La3Cu2Ga4 in #12 by PBEsol -> K0 69 GPa
Al2BN2P in #156 by HSEsol -> calculated energy gap 0.0 eV
dimanganese trisulfide in #167 by PBEsol -> a 5.684 angstrom, lattice constant c 15.52 angstrom, ρ 4.728 g cm⁻³, ⟨dNN⟩ 2.270 angstrom, shortest Mn–neighbor distance in the first coordination shell 2.270 angstrom, distance from Mn to its farthest first-shell neighbor 2.303 angstrom
germanium monoselenide in #194, (10-10) in-plane biaxial strain of +1.2% by LDA -> volume 21 Å3/atom; vs measured: unstrained GeSe (Pnma): volume 22.57 Å³/atom (diffraction)
W4Ni3 in #191 by HSE06 -> mean density of states in a window of roughly ±0.2 eV centred on EF 0.707 states/eV per atom, elastic constant C11 284.8 GPa, elastic constant C12 458.5 GPa, elastic constant C13 155.6 GPa, elastic constant C33 606.3 GPa, elastic constant C44 99.41 GPa
Ce5P4S in #71 by HSE06 -> mean density of states in a window of roughly ±0.2 eV centred on EF 0.188 states/eV per atom, DOS spin polarization near EF 8.87 %, maximum atom-resolved spin moment 0.991 μ_B
PtNiAl2 in #221 by PET-OMat-S (machine-learned potential) -> volume 13 Å3/atom
WCo2Ni in #123 by SevenNet-0 (machine-learned potential) -> lowest q = 0 optical phonon frequency ν_opt (minus sign if imaginary) 123.2 cm⁻¹
CaNaAuGeS4 in C2, -4.5% biaxial strain in the (010) plane by PBEsol -> mh* (harmonic average over directions) 0.777 m_e, half-trace of the in-plane stress tensor (compression negative) -3.835 GPa
Ge7Si4C3 in #160 by BEEF-vdW -> mean density of states in a window of roughly ±0.4 eV centred on EF 0.082 states/eV per atom
ordered LaMg2.5Zn1.5 in #5 by optB88-vdW -> mean density of states in a window of roughly ±0.2 eV centred on EF 0.835 states/eV per atom
Ba3Zr2O7 in #71, with the lattice vectors of Ba3Ti2O7 by PBEsol -> effective mass of electrons 0.47 m_e
Rb3TlNa2Li2Te4 in Fmm2 by HSE06 -> enthalpy of formation -1.0 eV/atom
ordered Mn3Si1.5Ge0.5 in #160, under an applied pressure of 6 GPa by SOGGA -> mean density of states in a window of roughly ±0.2 eV centred on EF 0.921 states/eV per atom, DOS spin polarization near EF 62.86 %, maximum atom-resolved spin moment 1.001 μ_B
BaSc2Al2O7 in #176, under an applied pressure of 4.5 GPa by HSE06 -> effective mass of electrons 0.51 m_e
ordered GaTe0.5S0.5 in #187, P3m1 ordering, 0% unlike pairs by r2SCAN+D3(BJ) (remark: doubtful: a label or description may not fit the structure that was computed) -> energy relative to the P63mc ordering -0.362 meV/atom